DFT results

| compound | space group | case | method | result | measured |
|---|---|---|---|---|---|
| BaNi2P2 | I4/mmm, tetragonal | - | PBEsol | crystallographic density D_x 5.953 g/cm³; mean nearest-neighbour (NN) spacing 2.440 Å; a-axis lattice constant 3.863 Å; unit-cell parameter c 11.84 Å; mean bond length between the Ni site and its 4 nearest neighbours 2.224 Å | a = 3.947, c = 11.82 Å |
| rock-salt CGe | Fm-3m, cubic | - | LDA | C44 153.8 GPa; Poisson's ratio (Hill) 0.244; polycrystalline P-wave velocity 7.020 km s⁻¹; isotropic aggregate V_S 4.087 km s⁻¹; Debye temperature from elastic wave velocities 629.1 K | - |
| As8BGa7 | Pm, monoclinic | - | PBEsol | mean atomic volume 21 Å^3/atom | - |
| ordered Mg0.4Cd0.6Te | Imm2, orthorhombic | - | PBEsol | formation energy per atom -0.6 eV/atom | - |
| kochkarite (PbBi4Te7) | P-3m1 | +1.6% uniaxial strain along [11-20] | PBE+D3(BJ) | mean atomic volume 34 Å^3/atom | - |
| CoFe6Pt5 | P4/mmm, tetragonal | - | LDA | calculated E_gap 0.0 eV | - |
| CuFeBr4 | Cmmm | - | rSCAN | DOS near E_F (about ±0.2 eV) 0.503 states/eV per atom; near-E_F spin polarization -23.69 %; highest spin moment of any atom 3.760 μB | - |
| α-BH4Na | F-43m, cubic | - | PBEsol | E − E(P42/nmc) 9.66 meV atom⁻¹ | - |
| CGa2S | R3m, rhombohedral | - | GW (G0W0@PBE) | calculated E_gap 1.5 eV | - |
| Ag2Cu3InSn2 | Pm, monoclinic | applied [001]–[010] shear of +1.5% | r2SCAN | DOS near E_F (about ±0.2 eV) 0.318 states/eV per atom; total energy per atom referenced to zero strain 0.321 meV atom⁻¹; σ_shear 0.406 GPa | - |
| AlInS3 | R3c, rhombohedral | -1% isotropic strain within the (0001) plane | LDA | calculated E_gap 1.5 eV | - |
| CuTe | - | 2D slab, in-plane ε_xx = ε_yy = +1% | PBEsol | DOS near E_F (about ±0.2 eV) 0.330 states/eV per atom | - |